{"formula": "TlAg5S3", "sg": "P63/mcm", "xc": "HSE06", "calculated direct band gap [eV]": 1.20, "calculated density [g/cc]": 6.53, "signed distance to the hull of all other phases (positive above) [meV/atom]": -14}
{"formula": "rhombohedral Pb2CaTe3", "sg": "R-3c", "xc": "HSE06", "calculated direct band gap [eV]": 1.17}
{"formula": "monoclinic ZnLu2GeO6", "sg": "P21/c", "xc": "HSE06", "calculated direct band gap [eV]": 5.29}
{"formula": "monoclinic strontium cobalt tungstate", "sg": "C2/m", "xc": "r2SCAN+U", "calculated direct band gap [eV]": 2.75}
{"formula": "Sn2Mo3O8", "sg": "R3m", "xc": "HSE06", "calculated direct band gap [eV]": 2.18}
{"formula": "In3Hf4Ta3O20", "sg": "P-1", "xc": "r2SCANh", "calculated direct band gap [eV]": 5.24, "calculated Eg^SOC [eV]": 5.22, "calculated density [g/cc]": 8.80, "signed distance to the hull of all other phases (positive above) [meV/atom]": 16}
{"formula": "tetragonal Pb2Na2CsF7", "sg": "I4/mmm", "xc": "HSE06", "calculated direct band gap [eV]": 4.33}
{"formula": "triclinic MoNaS2", "sg": "P-1", "xc": "HSE06", "calculated direct band gap [eV]": 1.46}
{"formula": "rutile-type ZrO2", "sg": "P42/mnm", "xc": "HSE06", "calculated direct band gap [eV]": 5.28, "calculated density [g/cc]": 5.35, "lab value": "ZrO2 (monoclinic, P21/c): smallest direct gap = 5.3 eV (electron energy loss spectroscopy); ZrO2 (α, monoclinic, P21/c): density = 5.68 g/cm³ (293 K)"}
{"formula": "Ra2MnO4", "sg": "Fmm2", "xc": "HSE06", "calculated direct band gap [eV]": 2.00, "calculated density [g/cc]": 8.46}
{"formula": "rhombohedral TaCrMn2O6", "sg": "R3", "xc": "r2SCAN+U", "calculated direct band gap [eV]": 3.06}
{"formula": "monoclinic Sr3Li4Ge2N6", "sg": "C2/m", "xc": "HSEsol", "calculated direct band gap [eV]": 3.58, "calculated density [g/cc]": 4.59}
{"formula": "Mg2MnAl2N5", "sg": "C2", "xc": "HSE06", "calculated direct band gap [eV]": 2.56}
{"formula": "tetragonal NiCs2F4", "sg": "I4/mmm", "xc": "r2SCAN", "calculated direct band gap [eV]": 3.16}
{"formula": "monoclinic OsLaNaN4", "sg": "P21", "xc": "r2SCAN", "calculated direct band gap [eV]": 2.54}
{"formula": "IrTeI", "sg": "P3m1", "xc": "HSE06", "calculated direct band gap [eV]": 1.60, "calculated Eg^SOC [eV]": 0.98}